Simulation summary

K₂AgCl (space group Cmcm), under +6.75% shear between [001] and [100]
functional: GAM
E_strain: 4.789 meV/atom
shear stress component: 0.621 GPa

La₃ScTi₅Ga₆ (space group F222)
functional: PBEsol
V/N: 21.0 Å^3/atom

KGaBr6 (space group P1), on the lattice of RbGaBr6
functional: HSE06@PBE
calculated band gap: 3.39 eV

UPdSn (space group P6/mmm)
functional: PBEsol
frequency of the lowest Γ-point optical mode (negative values denote imaginary frequencies): 73.77 cm⁻¹

1T-VSe₂, at 0.5 GPa
functional: MS-PBEl
N(E) within ~0.2 eV of EF: 0.506 states/eV per atom
avg. Fermi velocity vF: 1.977 10⁵ m/s
spin polarization near EF: 79.93 %
largest local magnetic moment (spin contribution): 1.308 Bohr magnetons

YGe₃ (space group Cmcm), at 2 GPa
functional: r2SCAN
V/N: 20.2 Å^3/atom

C₂H₈ClN₅O (space group P1̄)
functional: r²SCAN+D3(BJ)
V/N: 9.4 Å^3/atom
experiment: volume = 9.67 Å³/atom (120 K, diffraction)

Ag9InSn2 (space group P-6m2)
functional: WC
remark: doubtful: it includes the strain energy of another functional's geometry
formation enthalpy: 0.06 eV per atom

In4Te2SeS (space group R3m), +2.25% biaxial strain in the (0001) plane, other dimensions held
functional: r²SCAN+D4
calculated band gap: 0.43 eV

CaIrPd (space group Imma)
functional: HISS
V/N: 18.3 Å^3/atom

Zr₂TiS₆ (space group P3̄1m)
functional: rev-vdW-DF2
bulk modulus K: 39 GPa

Pd₆NiSn (space group P4/mmm), same cell size and shape as Pd₆NiGa
functional: r2SCAN
average nearest-neighbour interatomic distance: 2.690 angstrom
mean bond length between the Sn site and its 12 nearest neighbours: 2.745 angstrom

MgCdSn₂O₄ (space group Cmmm), same cell size and shape as MgCdZn₂O₄
functional: r2SCAN
average nearest-neighbour interatomic distance: 2.078 angstrom
mean bond length between the Sn site and its 6 nearest neighbours: 2.205 angstrom

Au₃Ag₄Pd₂In₃ (space group P3m1)
functional: r2SCAN
N(E) within ~0.4 eV of EF: 0.311 states/eV per atom

CaZnAsI (space group R3̄m)
functional: MACE-MPA-0+D3(BJ) (machine-learned potential)
frequency of the lowest Γ-point optical mode (negative values denote imaginary frequencies): 28.47 cm⁻¹

Ge₂SnS₃ (space group P3̄m1)
functional: r²SCANh
V/N: 21.0 Å^3/atom

Ta₅Pd₂ (space group I4/mmm)
functional: mBEEF
remark: doubtful: it includes the strain energy of another functional's geometry
formation enthalpy: -0.22 eV per atom

TiCoNiAl (space group P4₂22)
functional: r2SCAN
elastic tensor component C33: 219.6 GPa
elastic tensor component C44: 106.5 GPa
Voigt-Reuss-Hill Poisson ratio ν_VRH: 0.352
vL (polycrystal): 6.410 km/s
transverse acoustic velocity vT in polycrystalline form: 3.064 km/s
θD from elastic constants: 443.8 K

SrMg₄O₅ (space group C2/m), biaxially strained by +1.5% in the (001) plane
functional: rigid-ion Morse (force field)
V/N: 11.4 Å^3/atom

ScIr2Ga (space group Fm-3m)
functional: PET-MAD-S 1.6 (machine-learned potential)
bulk modulus K: 200 GPa

BiGaSeO₆ (space group P312)
functional: PBEsol
V/N: 12.1 Å^3/atom

ZnCdSn4O6 (space group Pm)
functional: HSE06
calculated band gap: 1.02 eV

TiNb₃S₈ (space group P3̄m1), biaxially strained by -3% in the (0001) plane
functional: rev-vdW-DF2
N(E) within ~0.4 eV of EF: 0.447 states/eV per atom
E_strain: 23.14 meV/atom
mean biaxial stress (tension positive): -6.487 GPa

β-Nb₂C (space group P3̄1m), -2% uniaxial deformation along [112̄0]
functional: LDA
N(E) within ~0.2 eV of EF: 0.455 states/eV per atom

ScHfPb (space group P4/nmm)
functional: LAK
remark: doubtful: it includes the strain energy of another functional's geometry
formation enthalpy: -0.24 eV per atom

Ge6S3Se2Te (space group Cm)
functional: PET-OMAD-S (machine-learned potential)
Hill shear modulus: 25.21 GPa
E_VRH: 63.08 GPa
Voigt-Reuss-Hill Poisson ratio ν_VRH: 0.251
vL (polycrystal): 3.821 km/s
transverse acoustic velocity vT in polycrystalline form: 2.203 km/s
θD from elastic constants: 260.8 K

ZrTa₂SiC₄ (space group R3m)
functional: HSE06
N(E) within ~0.2 eV of EF: 0.146 states/eV per atom

infinite-layer SrCuO₂ (space group P4/mmm), at 4 GPa
functional: HSE06
V/N: 12.8 Å^3/atom

GdPt₃Ge (space group P4mm), same cell size and shape as ScPt₃Ge
functional: PBEsol+U
calculated band gap: 0.00 eV

SnSi₆C₃Ge₄ (space group Cm)
functional: PBEsol
reflectance R at λ = 589 nm: 54.71 %
extinction coefficient at 193 nm: 2.418

Rb₂Li₂ZrSe₄ (space group C222)
functional: PET-MAD-S 1.6+D3(BJ) (machine-learned potential)
bulk modulus K: 19 GPa

Mn₄PAs₃ (space group Pm), +1.2% uniaxial deformation along [001]
functional: HSE06
calculated band gap: 0.00 eV